First-principles data

At the r2SCAN meta-GGA level, AgGaTeSe (Pmm2) shows a density of 5.75 g/cm³, an energy above competing phases of 54 meV/atom, a cohesive energy of 3.01 eV/atom and a states at Fermi level of 0.02 per eV per atom.
At the rev-vdW-DF2 level, 2H-WSe2 (P63/mmc) shows a volume of 20.6 Å³/atom. In experiments on it, the volume is 20.15 Å³/atom (diffraction).
At the a fit to the RPA's screening (on r2SCAN's bands) level, KSnSb (P63mc) shows an inverse range of the screening of 1.08 Å⁻¹.
At the r2SCAN meta-GGA level, PdInSb (I4/mmm, No. 139) shows a density of 8.52 g/cm³, an energy above competing phases of 127 meV/atom, a cohesive energy of 3.32 eV/atom and a states at Fermi level of 0.32 per eV per atom.
At the r2SCAN meta-GGA level, YTiNbO6 (Cm, No. 8) shows a density of 4.65 g/cm³, an energy above competing phases of 31 meV/atom and a cohesive energy of 6.97 eV/atom.
According to r2SCAN+rVV10, ordered Hg0.25Zn0.75Se (Pmm2, No. 25) has a mean mass of the heavier carrier of 0.57 mₑ.
At the r2SCAN meta-GGA level, KInGe2O6 (C2/c, No. 15) shows a share of the lattice thermal conductivity that is tunnelling between modes at 300 K by the Boltzmann equation in r2SCAN of 7 %, a ratio of the best direction's lattice thermal conductivity to the worst's at 300 K by the Boltzmann equation in r2SCAN of 1.20, a lattice thermal conductivity in its worst direction at 300 K by the Boltzmann equation in r2SCAN of 4.80 W/(m K), a mean width of the phonons, as a share of their frequency, at 300 K by the Boltzmann equation in r2SCAN of 1.8 %, a lattice thermal conductivity in its best direction at 300 K by the Boltzmann equation in r2SCAN of 5.76 W/(m K) and a free path beyond which half of the heat is carried at 300 K by the Boltzmann equation in r2SCAN of 38.5 nm.
At the r2SCAN meta-GGA level, Hg(SCN)2 (C2/m, No. 12) shows a density of 3.65 g/cm³, an energy above competing phases of 358 meV/atom and a cohesive energy of 4.17 eV/atom. Experimentally, it has a density of 3.71 g/cm³ (monoclinic, 298 K).
According to HSE06 hybrid DFT, Ba2B3S6F (P-6c2) has an electronic permittivity of 3.28, a lowest optical vibration at Γ of -56 cm⁻¹ and a highest vibration at Γ, with the longitudinal shift of 970 cm⁻¹.
According to r2SCAN, with a core hole, TbNi2CuSi6 (Cmcm) (element: Ni) has a mean Ni 2p3/2 binding energy with a core hole of 854.29 eV and a range of the Ni 2p3/2 binding energies over the sites of 0.12 eV.
At the an independent-particle absorption spectrum (r2SCAN+rVV10, shifted to HSE06's gap) level, Cs2LiAlCl6 (Fm-3m, No. 225) (gap: HSE06, wavelength: 589, thickness: 500) shows a calculated height of the onset of absorption above the band gap of 0.34 eV, a spread of the onset of absorption between polarisations of 0.00 eV, an absorption coefficient at 589 nm of 0.00 per μm, a limiting solar efficiency of a film 500 nm thick of 0.0 %, a refractive index at 589 nm of 1.77 and a birefringence at 589 nm of 0.000.
According to phonons alone in PBEsol, at 300 K, SrAcPt2Sb2 (P-3m1, No. 164) has a mean free path of electrons at 300 K of 12.2 nm.